Simulation summary

- Ta4CO3 (space group #221): LDA (remark: doubtful: it includes the strain energy of another functional's geometry) mixing enthalpy with respect to Fm-3m TaC and Fm-3m TaO -38.06 meV/atom
- Ir2Si3 (space group #164), same cell size and shape as Co2Si3: r2SCAN phonon-limited basal-plane resistivity at room temperature 14.98 micro-ohm cm, phonon-induced electrical resistivity in the c direction at room temperature 22.65 micro-ohm cm, electron-phonon mass enhancement parameter λ 0.346, 300 K electron mean free path 12.61 nm
- MoTe2 (space group P-6m2): r²SCAN+rVV10 volume 28.4 Å^3/atom [experimental value: MoTe2 (P63/mmc): volume = 24.96 Å³/atom (diffraction)]
- BiAsSe (space group #12), at 0.5 gigapascals: HSE06+D3(BJ) calculated VBM–CBM gap 0.00 eV